Simulation summary

[DFT (r2SCAN)] Ti2InAl (space group Pmmn): volume = 17.8 Å^3/atom
[DFT (r2SCAN)] trigonal Cu₂YGdO₄ (space group P3̄m1): volume = 15.7 Å^3/atom
[DFT (r2SCAN)] orthorhombic Au₂RhLa₅N (space group Cmc2₁): volume = 27.9 Å^3/atom
[r2SCAN+U] triclinic vanadium(II) phosphate (V₃(PO₄)₂) (space group P1̄): volume = 11.5 Å^3/atom
[DFT (r2SCAN)] monoclinic V₂CuSe₄ (space group Pm): volume = 20.2 Å^3/atom
[DFT (r2SCAN)] ZrNi3 (space group R-3m): volume = 12.8 Å^3/atom; vs experiment: ZrNi3 (P63/mmc): volume 13.13 Å³/atom (diffraction)
[DFT (r2SCAN)] hexagonal Ga₃Zr₅Sc (space group P6₃/mcm): volume = 20.0 Å^3/atom
[DFT (r2SCAN)] HoRh2Ge2 (space group I4/mmm): volume = 17.2 Å^3/atom
[DFT (r2SCAN)] orthorhombic IrTaY (space group Imma): volume = 19.7 Å^3/atom
[DFT (r2SCAN)] tetragonal In₅RuY (space group P4/mmm): volume = 22.9 Å^3/atom
[DFT (r2SCAN)] CaY3Ag4 (space group P4/mmm): volume = 24.0 Å^3/atom
[DFT (r2SCAN)] monoclinic Ga₄Rh₂Ca₃ (space group C2/m): volume = 21.0 Å^3/atom